## Ga6Se5S, two-dimensional crystal
PBE+D3(BJ) results
remark: doubtful
electron affinity: 3.79 eV

## cubic zinc selenide(1 1 0) surface, 12.0 Å slab
DFT-LDA results
electron affinity: 4.32 eV
measured: electron affinity 4.12 eV ((110) face, photoemission ionisation energy minus band gap)

## Bi2Sb2Se2STe3, two-dimensional crystal
PW91 results
remark: doubtful
electron affinity: 4.77 eV

## argutite (germanium dioxide), (1 0 0) surface, 11.1 Å slab
HSE06@PBE results
electron affinity: 5.94 eV

## ordered Mg0.5Cd0.5Se(1 1 0) surface in I-42d, tetragonal, 4.2 Å slab
r²SCAN results
electron affinity: 3.43 eV

## trigonal tellurium(0001) surface in P3_121, trigonal, 6.0 Å slab
GGA-PBE results
electron affinity: 5.21 eV
measured: Te (P3121): electron affinity 4.6 eV

## antifluorite magnesium stannide(1 1 1) surface, 3.9 Å slab
r²SCAN+rVV10 results
electron affinity: 3.16 eV

## AlGa2N3(1 0 0) surface in Imm2, orthorhombic, 6.3 Å slab
PBE+D3(BJ) results
electron affinity: 3.79 eV

## K2AgTaS4(0 1 0) surface in Fddd, orthorhombic, 16.9 Å slab
GGA-PBE results
electron affinity: 3.21 eV

## zinc-blende cadmium oxide(1 1 0) surface, 9.0 Å slab
HSE results
electron affinity: 4.94 eV

## InGaO3(11-20) surface in R3c, rhombohedral, 10.5 Å slab
GGA-PBE results
electron affinity: 5.63 eV

## InAlS3(11-20) surface in R3c, rhombohedral, 12.6 Å slab
GGA-PBEsol results
electron affinity: 5.09 eV

## rhombohedral BiI3 in R-3, sheet, 1 layer
HSE results
electron affinity: 3.78 eV

## wurtzite AlP in P63mc, (10-10) surface, 10.0 Å film
r²SCAN results
electron affinity: 3.75 eV

## Na3AsS4 in I-43m, (001) surface, 10.5 Å film
GGA-PBEsol results
electron affinity: 4.22 eV

## zinc-blende cadmium sulfide(1 1 0) surface in F-43m, cubic, 6.3 Å slab
DFT-LDA results
electron affinity: 4.58 eV
measured: CdS (P63mc): electron affinity 4.8 eV (single crystal, photoemission)

## ilmenite-type sodium niobate(10-11) surface in R-3, rhombohedral, 8.9 Å slab
GGA-PBE results
electron affinity: 2.59 eV

## ordered Mg0.5Zn0.5Se(11-20) surface in R3m, rhombohedral, 10.2 Å slab
GGA-PBEsol results
electron affinity: 3.76 eV

## Cd2ZnS2Se(1 0 0) surface in Imm2, orthorhombic, 8.1 Å slab
HSE06@PBE results
electron affinity: 3.87 eV

## aluminum antimonide(1 1 0) surface in F-43m, cubic, 13.2 Å slab
RPBE results
electron affinity: 3.98 eV
measured: electron affinity 3.6 eV (single crystal, (110) face, 300 K)

## Al2GeSiO7(0 1 0) surface in Cm, monoclinic, 11.8 Å slab
HSE06@PBE results
electron affinity: 3.73 eV

## Sb4TeS5, sheet
DFT-LDA results
remark: doubtful
electron affinity: 4.48 eV

## Ga4TeSeS2, sheet
BLYP+D3(BJ) results
remark: doubtful
electron affinity: 4.09 eV

## SnPtS2Se2 in C2/m, monoclinic, two-dimensional crystal, 1 monolayer
r²SCAN+rVV10 results
electron affinity: 4.82 eV